Computed values

| compound | symmetry | system | theory | magnetic moment [μB per atom] | expt. |
|---|---|---|---|---|---|
| cubic cobalt(II,III) oxide | - | +5.4% [001]/[110] shear strain | PBE | 0.00 | - |
| Rb$_{3}$VF$_{8}$ | No. 186 | - | PBE+U | 0.00 | - |
| Fe$_{2}$Co$_{2}$Ni$_{3}$ | No. 107 | - | PBEsol | 1.48 | - |
| Cu2Sb-type diiron arsenide | - | - | PBEsol | 1.10 | - |
| MnZn$_{2}$VF$_{10}$ | No. 14 | - | PBE+U | 0.43 | - |
| VNbO$_{4}$ | No. 115 | - | SCAN | 0.33 | - |
| CrTaO$_{4}$ (chromium tantalate) | No. 109 | (110) plane strained biaxially by +1.6% | PBEsol | 0.50 | - |
| TiMoN2 | P3m1 | - | r2SCAN | 0.10 | - |
| MnS (manganese sulfide) | No. 166 | +1.6% uniaxial deformation along [0001] | revPBE+U | 0.00 | - |
| NiFe | No. 166 | - | WC | 1.58 | Fe0.5Ni0.5 (alloy, Fm-3m): saturation moment per atom = 1.65 μB (magnetisation) |
| Cu2CoNi9O16 | P-4m2 | - | PBE+U | 0.04 | - |
| CrMn2GaN | P42/mmc | - | LDA | 0.31 | - |